Computed values

Compound & Space group & Case & Theory & Remark & Result & experiment \\
\hline
WNbS$_{3}$Se & #156 & +3% biaxial strain in the (0001) plane & r2SCAN & - & density of states N(E) averaged over approximately E$_{F}$ ± 0.2 eV 0.485 states/eV per atom & - \\
CuCo$_{2}$Ru & #8 & - & SevenNet-0 (machine-learned potential) & without LO-TO splitting & highest Γ-point phonon frequency 258 1/cm & - \\
AuCs$_{3}$S & #194 & - & PBEsol & - & E$_{form}$ -0.56 eV atom⁻¹ & - \\
Mo6MnSe8 & R-3 & - & optB88-vdW & - & largest local spin magnetic moment μ$_{spin}$ 4.076 μ_B & - \\
ZrMg$_{2}$O$_{4}$ & #74 & - & PBE0 & - & calculated lowest direct band-gap energy E$_{dir}$ 6.399 eV & - \\
Al$_{8}$Cu$_{3}$Ir & #21 & - & r2SCAN & - & cell parameter a 4.861 Å; lattice constant b 8.464 Å; cell length c 8.605 Å; ρ 5.616 g/cm3; average nearest-neighbour interatomic distance 2.521 Å; shortest bond length from Ir to its first coordination sphere 2.430 Å & - \\
ordered CoGa$_{0.5}$Al$_{0.5}$ & #123 & +1.6% biaxial strain in the (100) plane & PBE & without LO-TO splitting & highest Γ-point phonon frequency 338 1/cm & - \\
Sn$_{4}$Si$_{4}$C$_{5}$Ge$_{3}$ & #6 & - & r2SCAN & - & shortest bond length from Si to its first coordination sphere 1.895 Å; largest Si–ligand distance in the first coordination shell 2.046 Å & - \\
In3Al3P4As2 & Cm & +1.6% biaxial strain in the (010) plane, other dimensions held & PET-OMat-S+D3(BJ) (machine-learned potential) & - & E$_{strained}$ − E$_{unstrained}$ 6.193 meV per atom; average in-plane stress (tensile positive) 2.542 GPa & - \\
Zn$_{2}$BaB$_{2}$ & #139 & - & PBE & - & bulk elastic modulus 62 GPa & - \\
Zn$_{2}$LiNa$_{3}$S$_{4}$ & #44 & +2.4% uniaxial strain along [100], other dimensions held & r2SCAN & - & average electron effective mass 0.26 m_0 & - \\
Ti$_{2}$Ba$_{3}$O$_{7}$ & #42 & - & PET-MAD-S 1.6 (machine-learned potential) & - & cell volume per atom 14.4 A^3/atom & - \\
ordered Ga$_{0.5}$Al$_{0.5}$Sb & #156 & - & HSE06@PBE & - & calculated lowest direct band-gap energy E$_{dir}$ 0.729 eV & - \\
VTi$_{3}$O$_{8}$ & #115 & +0.8% uniaxial strain along [001] & PBE & - & magnetization M 0.08 μ_B/atom & - \\
WHfSi$_{2}$ & #123 & - & PBEsol & - & density of states N(E) averaged over approximately E$_{F}$ ± 0.2 eV 0.619 states/eV per atom; avg. Fermi velocity v$_{F}$ 3.876 10⁵ m/s & - \\
ordered Mg$_{0.75}$Zn$_{0.25}$O & #221 & +3.6% shear strain between [001] and [110] & GW (G₀W₀@PBE) & - & calculated energy band gap 4.21 eV & - \\
Hf2ZrS2Se4 & - & sheet, +2.25% uniaxial strain in its plane, at right angles to a shortest lattice vector & r²SCAN+rVV10 & doubtful & electron affinity χ 4.97 eV & - \\
Ga$_{2}$Zn$_{3}$O$_{6}$ & #160 & - & PBE & without LO-TO splitting & highest Γ-point phonon frequency 618 1/cm & - \\
ZnCd$_{2}$MgS$_{4}$ & #6 & +1.2% biaxial strain in the (001) plane & HSE06@PBE & - & calculated energy band gap 2.65 eV & - \\
Zn$_{4}$CrLa & #189 & - & PBE & - & largest local spin magnetic moment μ$_{spin}$ 3.380 μ_B & - \\
Mo$_{2}$WTaS$_{8}$ & #25 & +1.6% uniaxial strain along [001], other dimensions held & GFN1-xTB (tight binding) & - & density of states N(E) averaged over approximately E$_{F}$ ± 0.4 eV 0.308 states/eV per atom; E$_{strained}$ − E$_{unstrained}$ 2.265 meV per atom; uniaxial stress (+ tensile, − compressive) 2.580 GPa & - \\
NbZrP & #62 & -1.2% biaxial strain in the (001) plane & PET-MAD-S 1.6 (machine-learned potential) & - & cell volume per atom 16.9 A^3/atom & unstrained NbZrP (Pnma): volume = 17.08 Å³/atom (diffraction) \\
BiIn3O6 & R3 & +2% biaxial strain in the (0001) plane & PBEsol & - & average electron effective mass 0.81 m_0 & - \\
ScInN2 & P3m1 & on the lattice of ScGaN2 & GW (G₀W₀@PBE) & - & calculated energy band gap 2.81 eV & - \\
TaY$_{2}$SbO$_{8}$ & #8 & - & LDA & - & calculated lowest direct band-gap energy E$_{dir}$ 3.349 eV & - \\
B2 nickel monoaluminide & - & -1% biaxial strain in the (110) plane & PBEsol & - & density of states N(E) averaged over approximately E$_{F}$ ± 0.2 eV 0.408 states/eV per atom; avg. Fermi velocity v$_{F}$ 7.076 10⁵ m/s; E$_{strained}$ − E$_{unstrained}$ 2.870 meV per atom; average in-plane stress (tensile positive) -3.893 GPa & - \\
Pb$_{2}$SiC & #8 & - & r2SCAN & doubtful & density of states N(E) averaged over approximately E$_{F}$ ± 0.2 eV 0.295 states/eV per atom & - \\
trigonal selenium & #154 & - & PET-OMat-S (machine-learned potential) & - & cell volume per atom 29.9 A^3/atom & volume = 27.10 Å³/atom (diffraction) \\
Cs2Pb2Cl3Br3 & P-4m2 & - & PBEsol & without LO-TO splitting & highest Γ-point phonon frequency 213 1/cm & - \\
ordered NaBr$_{0.75}$Cl$_{0.25}$ & #221 & +2% biaxial strain in the (001) plane & optB88-vdW & - & orientationally averaged effective hole mass (harmonic average) 1.106 m_0; E$_{strained}$ − E$_{unstrained}$ 3.378 meV per atom; average in-plane stress (tensile positive) 0.993 GPa & - \\
CaKBr$_{2}$I & #51 & - & PBE & - & lowest zone-centre optic mode frequency (negative when imaginary) -43.27 1/cm & - \\
CoF & Fm-3m & at 10 GPa & LDA & - & calculated energy band gap 0.00 eV & - \\